Calculated properties

Crystal, Symmetry, System, Theory, Result, lab value
Ge2SiO6, P42/mnm, -, hybrid DFT (HSE06), V/N 8.7 A^3/atom, -
CuCr2Se4(311) surface, Fd-3m, -, DFT (r2SCAN), surface formation energy 0.74 J m-2, -
Nb3Se4, P63/m, face: (0 0 1), DFT (PBEsol), {001} Wulff area fraction 0.0 %, -
Y6Ni2Cu, P-62m, -, r2SCAN+rVV10, magnetic moment per atom 0.00 Bohr magnetons per atom, -
LuBi2O4Br, P4/mmm, -, DFT (r2SCAN), V/N 17.1 A^3/atom, volume 16.82 Å³/atom (diffraction)
BaAu2Zn3(001) surface, C2/m, -, DFT (r2SCAN), surface formation energy 0.59 J m-2, -
BaPt(10-10) surface, P63/mmc, -, RPBE, H adsorption energy (RPBE) -0.283 eV; E_ads of CO (RPBE) -1.58 eV; H adsorption energy minus CO adsorption energy (RPBE) 1.30 eV, -
TlNdS2, R-3m, -, r2SCAN+rVV10, E_form -1.69 eV/atom, -
UV2O6, P-31m, -, r2SCANh, ρ 7.06 g/cm^3; formation energy with respect to competing phases 6 meV atom⁻¹, -
Ac2OsO6(100) surface, P21/c, -, r2SCAN+rVV10, surface formation energy 0.88 J m-2, -
ordered Sn0.5Ge0.25Si0.25, I-42d, hydrogen interstitial defect, "the study of a defect (r2SCAN, against HSE06's band edges)", "defect formation energy (DFE) with E_F at the center of the band gap, under defect-favoring growth conditions 1.85 eV", -
ZrBe8Sn7As12P4, P1, (210) surface, DFT (r2SCAN), surface formation energy 0.85 J m-2, -